formula  space group  method  remark  result  observed
dimorphite (As4S3)  Pnma  r²SCAN0  -  isotropic modulus of rigidity 2.96 GPa; polycrystalline elastic modulus E 7.50 GPa; polycrystalline Poisson's ratio ν 0.268; single-crystal elastic constant C11 10.1 GPa; single-crystal elastic constant C12 3.6 GPa; single-crystal elastic constant C13 4.2 GPa  -
BaV2O6·H2O  P212121  PBE  -  isotropic modulus of rigidity 14.5 GPa; polycrystalline elastic modulus E 35.9 GPa; polycrystalline Poisson's ratio ν 0.236; single-crystal elastic constant C11 51.3 GPa; single-crystal elastic constant C12 19.5 GPa; single-crystal elastic constant C13 13.9 GPa  -
calcite-type CO₃Zn  -  PBEsol  -  isotropic modulus of rigidity 54.7 GPa; polycrystalline elastic modulus E 144 GPa; polycrystalline Poisson's ratio ν 0.317; single-crystal elastic constant C11 257 GPa; single-crystal elastic constant C12 117 GPa; single-crystal elastic constant C13 81.6 GPa  -
sinoite (N₂OSi₂)  -  LDA  -  isotropic modulus of rigidity 94.3 GPa; polycrystalline elastic modulus E 227 GPa; polycrystalline Poisson's ratio ν 0.205; single-crystal elastic constant C11 305 GPa; single-crystal elastic constant C12 76.1 GPa; single-crystal elastic constant C13 49.5 GPa  shear modulus 100 GPa (ceramic, extrapolated to zero porosity, MgO additive, ultrasonic phase comparison), Young's modulus 220 GPa (ceramic, hot-pressed), Poisson's ratio 0.2 (ceramic, extrapolated to zero porosity, MgO additive, ultrasonic phase comparison)
monazite NdO₄P  -  vdW-DF3-opt2  -  isotropic modulus of rigidity 61.4 GPa; polycrystalline elastic modulus E 158 GPa; polycrystalline Poisson's ratio ν 0.288; single-crystal elastic constant C11 268 GPa; single-crystal elastic constant C12 69.3 GPa; single-crystal elastic constant C13 72.2 GPa  shear modulus 61 GPa (monazite), Young's modulus 157 GPa (monazite)
hexagonal B₂Re  -  BEEF-vdW  -  isotropic modulus of rigidity 273 GPa; polycrystalline elastic modulus E 644 GPa; polycrystalline Poisson's ratio ν 0.180; single-crystal elastic constant C11 636 GPa; single-crystal elastic constant C12 155 GPa; single-crystal elastic constant C13 119 GPa  shear modulus 273 GPa (hexagonal B2Re type, 295 K, resonant ultrasound spectroscopy), Young's modulus 642 GPa (polycrystal, 300 K, resonant ultrasound spectroscopy), Poisson's ratio 0.163 (polycrystal, 300 K, resonant ultrasound spectroscopy), C11 674 GPa (hexagonal B2Re type, 295 K, resonant ultrasound spectroscopy), C12 192 GPa (hexagonal B2Re type, 295 K, resonant ultrasound spectroscopy), C13 185 GPa (295 K, resonant ultrasound spectroscopy)
sursassite Al₃H₃Mn₂O₁₄Si₃  -  HSE06+D3  D3 may have made this false; near a switch in D3  isotropic modulus of rigidity 88.1 GPa; polycrystalline elastic modulus E 221 GPa; polycrystalline Poisson's ratio ν 0.256; single-crystal elastic constant C11 244 GPa; single-crystal elastic constant C12 98.1 GPa; single-crystal elastic constant C13 89.1 GPa  -
coloradoite (HgTe)  -  BEEF-vdW  -  isotropic modulus of rigidity 11.0 GPa; polycrystalline elastic modulus E 29.4 GPa; polycrystalline Poisson's ratio ν 0.333; single-crystal elastic constant C11 37.4 GPa; single-crystal elastic constant C12 25.2 GPa; single-crystal elastic constant C13 25.2 GPa  shear modulus 14.7 GPa, Young's modulus 39.4 GPa (290 K, Hill average from single-crystal stiffnesses), Poisson's ratio 0.35 (290 K, Hill average from single-crystal stiffnesses), C11 54.8 GPa (zincblende, 290 K), C12 38.1 GPa (zincblende, 290 K)
AsCr  #62  HSEsol  -  isotropic modulus of rigidity 69.7 GPa; polycrystalline elastic modulus E 172 GPa; polycrystalline Poisson's ratio ν 0.237; single-crystal elastic constant C11 190 GPa; single-crystal elastic constant C12 80.5 GPa; single-crystal elastic constant C13 73.9 GPa  -
CCr₂Ge MAX phase  -  vdW-DF3-opt2  -  isotropic modulus of rigidity 89.8 GPa; polycrystalline elastic modulus E 234 GPa; polycrystalline Poisson's ratio ν 0.302; single-crystal elastic constant C11 295 GPa; single-crystal elastic constant C12 138 GPa; single-crystal elastic constant C13 141 GPa  shear modulus 80 GPa (211 MAX phase), Young's modulus 200 GPa (polycrystal), Poisson's ratio 0.29 (ultrasound)
cubic O₃Sc₂  #206  revPBE+D3  -  isotropic modulus of rigidity 80.0 GPa; polycrystalline elastic modulus E 208 GPa; polycrystalline Poisson's ratio ν 0.299; single-crystal elastic constant C11 268 GPa; single-crystal elastic constant C12 124 GPa; single-crystal elastic constant C13 124 GPa  shear modulus 90 GPa (cubic, 293 K), Young's modulus 229 GPa (powder, sonic resonance), Poisson's ratio 0.288 (polycrystal, 99.8% dense, ultrasonic pulse-echo)
γ-CuI  #216  PBE  -  isotropic modulus of rigidity 15.2 GPa; polycrystalline elastic modulus E 40.3 GPa; polycrystalline Poisson's ratio ν 0.328; single-crystal elastic constant C11 50.8 GPa; single-crystal elastic constant C12 33.1 GPa; single-crystal elastic constant C13 33.1 GPa  C11 45.1 GPa (sphalerite), C12 30.7 GPa (sphalerite)
EuB6  Pm-3m  PBEsol  -  isotropic modulus of rigidity 106 GPa; polycrystalline elastic modulus E 261 GPa; polycrystalline Poisson's ratio ν 0.227; single-crystal elastic constant C11 453 GPa; single-crystal elastic constant C12 12.0 GPa; single-crystal elastic constant C13 12.0 GPa  C11 415 GPa (single crystal, 200 K, ultrasonic), C12 42 GPa (single crystal, 200 K, ultrasonic)
MnO₄V₂  #227  r²SCAN  -  isotropic modulus of rigidity 47.8 GPa; polycrystalline elastic modulus E 131 GPa; polycrystalline Poisson's ratio ν 0.376; single-crystal elastic constant C12 157 GPa; single-crystal elastic constant C13 157 GPa; single-crystal elastic constant C44 66.8 GPa  -
YGG (Ga₅O₁₂Y₃)  -  vdW-DF3-opt2  -  isotropic modulus of rigidity 83.5 GPa; polycrystalline elastic modulus E 214 GPa; polycrystalline Poisson's ratio ν 0.283; single-crystal elastic constant C11 268 GPa; single-crystal elastic constant C12 113 GPa; single-crystal elastic constant C13 113 GPa  shear modulus 92 GPa (garnet, single crystal, average from measured elastic constants, Brillouin scattering), Young's modulus 235 GPa (garnet, single crystal, average from measured elastic constants, Brillouin scattering), Poisson's ratio 0.28 (garnet, single crystal, average from measured elastic constants, Brillouin scattering), C11 290.3 GPa (garnet, single crystal, 300 K), C12 117.3 GPa (garnet, single crystal, 300 K)
zinc-blende GaSb  #216  vdW-DF3-opt2  -  isotropic modulus of rigidity 29.1 GPa; polycrystalline elastic modulus E 72.3 GPa; polycrystalline Poisson's ratio ν 0.243; single-crystal elastic constant C11 73.9 GPa; single-crystal elastic constant C12 33.5 GPa; single-crystal elastic constant C13 33.5 GPa  shear modulus 34 GPa (polycrystal, 298 K), Young's modulus 88 GPa (zincblende, isotropic polycrystal average), Poisson's ratio 0.248 (isotropic average of measured elastic constants), C11 88.5 GPa (cubic, 298 K), C12 40 GPa
monoclinic InNbO₄  -  r²SCANh  -  isotropic modulus of rigidity 70.9 GPa; polycrystalline elastic modulus E 189 GPa; polycrystalline Poisson's ratio ν 0.333; single-crystal elastic constant C11 280 GPa; single-crystal elastic constant C12 157 GPa; single-crystal elastic constant C13 160 GPa  -
Cs₂F₆KMn  #225  HSEsol  -  isotropic modulus of rigidity 18.7 GPa; polycrystalline elastic modulus E 48.3 GPa; polycrystalline Poisson's ratio ν 0.292  -
CSnTi₂ MAX phase  -  optB86b-vdW  -  isotropic modulus of rigidity 97.6 GPa; polycrystalline elastic modulus E 239 GPa; polycrystalline Poisson's ratio ν 0.224; single-crystal elastic constant C11 272 GPa; single-crystal elastic constant C12 86.1 GPa; single-crystal elastic constant C13 77.7 GPa  shear modulus 83.9 GPa, Young's modulus 207.4 GPa, Poisson's ratio 0.24
ErO₄V  #141  r²SCAN  -  isotropic modulus of rigidity 56.5 GPa; polycrystalline elastic modulus E 151 GPa; polycrystalline Poisson's ratio ν 0.332; single-crystal elastic constant C11 270 GPa; single-crystal elastic constant C12 56.1 GPa; single-crystal elastic constant C13 94.1 GPa  C11 256.6 GPa (Brillouin scattering), C12 53 GPa (Brillouin scattering), C13 79 GPa (Brillouin scattering)
antifluorite BBe₂  -  LAK  -  isotropic modulus of rigidity 119 GPa; polycrystalline elastic modulus E 282 GPa; polycrystalline Poisson's ratio ν 0.187; single-crystal elastic constant C11 269 GPa; single-crystal elastic constant C12 91.4 GPa; single-crystal elastic constant C13 91.4 GPa  shear modulus 123 GPa (ceramic, ultrasonic velocity)
FeCr2O4  Fd-3m  r²SCAN  -  isotropic modulus of rigidity 64.8 GPa; polycrystalline elastic modulus E 175 GPa; polycrystalline Poisson's ratio ν 0.351; single-crystal elastic constant C11 257 GPa; single-crystal elastic constant C12 164 GPa; single-crystal elastic constant C13 164 GPa  shear modulus 104.9 GPa (chromite, spinel, single crystal, 298 K), C11 322 GPa (chromite, spinel, single crystal, 298 K), C12 143.7 GPa (chromite, single crystal, 298 K)
pseudobrookite-type MgO₅Ti₂  -  SCAN  -  isotropic modulus of rigidity 80.3 GPa; polycrystalline elastic modulus E 210 GPa; polycrystalline Poisson's ratio ν 0.306; single-crystal elastic constant C11 334 GPa; single-crystal elastic constant C12 161 GPa; single-crystal elastic constant C13 116 GPa  Young's modulus 241 GPa (polycrystal)
ClH₄N  #215  r²SCAN+rVV10  -  isotropic modulus of rigidity 15.8 GPa; polycrystalline elastic modulus E 40.0 GPa; polycrystalline Poisson's ratio ν 0.270; single-crystal elastic constant C11 50.0 GPa; single-crystal elastic constant C12 18.5 GPa; single-crystal elastic constant C13 18.5 GPa  -
orthorhombic SbZn  -  optB88-vdW  -  isotropic modulus of rigidity 28.2 GPa; polycrystalline elastic modulus E 70.9 GPa; polycrystalline Poisson's ratio ν 0.256; single-crystal elastic constant C11 78.8 GPa; single-crystal elastic constant C12 30.3 GPa; single-crystal elastic constant C13 31.1 GPa  shear modulus 32.2 GPa (at 300 K, from ultrasonic elastic constants), Young's modulus 80.6 GPa (single crystal, 300 K, Hill average of ultrasonic elastic constants), Poisson's ratio 0.253 (single crystal, 300 K, Hill average of ultrasonic elastic constants)
211 MAX phase AlCTi₂  -  r²SCAN+rVV10  -  isotropic modulus of rigidity 125 GPa; polycrystalline elastic modulus E 294 GPa; polycrystalline Poisson's ratio ν 0.172; single-crystal elastic constant C11 329 GPa; single-crystal elastic constant C12 66.9 GPa; single-crystal elastic constant C13 63.8 GPa  shear modulus 118 GPa (polycrystal, ultrasonic speeds of sound), Young's modulus 278 GPa (MAX phase, hexagonal), Poisson's ratio 0.169 (300 K, resonant ultrasound spectroscopy)
A15 Mo₃Si  -  rVV10  -  isotropic modulus of rigidity 128 GPa; polycrystalline elastic modulus E 325 GPa; polycrystalline Poisson's ratio ν 0.276; single-crystal elastic constant C11 457 GPa; single-crystal elastic constant C12 134 GPa; single-crystal elastic constant C13 134 GPa  Young's modulus 304.11 GPa, C11 505 GPa (single crystal, nanoindentation)
V6O13  C2/m  r²SCAN+rVV10  -  isotropic modulus of rigidity 75.4 GPa; polycrystalline elastic modulus E 200 GPa; polycrystalline Poisson's ratio ν 0.326; single-crystal elastic constant C11 330 GPa; single-crystal elastic constant C12 164 GPa; single-crystal elastic constant C13 105 GPa  -
CeCu2Si2  I4/mmm  revPBE+D3  -  isotropic modulus of rigidity 87.8 GPa; polycrystalline elastic modulus E 216 GPa; polycrystalline Poisson's ratio ν 0.230; single-crystal elastic constant C11 238 GPa; single-crystal elastic constant C12 61.4 GPa; single-crystal elastic constant C13 96.0 GPa  -
hcp Y  #194  HSEsol  -  isotropic modulus of rigidity 30.8 GPa; polycrystalline elastic modulus E 74.8 GPa; polycrystalline Poisson's ratio ν 0.213; single-crystal elastic constant C11 87.7 GPa; single-crystal elastic constant C12 30.8 GPa; single-crystal elastic constant C13 17.3 GPa  shear modulus 25.8 GPa (hcp), Young's modulus 66.3 GPa (derived from other measured elastic data), Poisson's ratio 0.265 (derived from other measured elastic data), C11 77.9 GPa (295 K, measured values compiled by Hearmon), C12 29.2 GPa (hexagonal, single crystal, 298 K), C13 21 GPa (hcp, single crystal, 350 K)
chalcopyrite-type P₂SnZn  -  HSEsol  -  isotropic modulus of rigidity 44.3 GPa; polycrystalline elastic modulus E 112 GPa; polycrystalline Poisson's ratio ν 0.262; single-crystal elastic constant C11 117 GPa; single-crystal elastic constant C12 57.9 GPa; single-crystal elastic constant C13 58.3 GPa  -
CsCl-type BrTl  -  SCAN  -  isotropic modulus of rigidity 10.6 GPa; polycrystalline elastic modulus E 28.1 GPa; polycrystalline Poisson's ratio ν 0.322; single-crystal elastic constant C11 45.5 GPa; single-crystal elastic constant C12 16.7 GPa; single-crystal elastic constant C13 16.7 GPa  shear modulus 8.9 GPa, Young's modulus 24 GPa, Poisson's ratio 0.323 (CsCl type, single crystal, 298 K, Hill average of single-crystal constants, ultrasonic pulse), C11 37.8 GPa (cubic, single crystal, 293 K), C12 14.8 GPa (single crystal, 293 K, ultrasonic)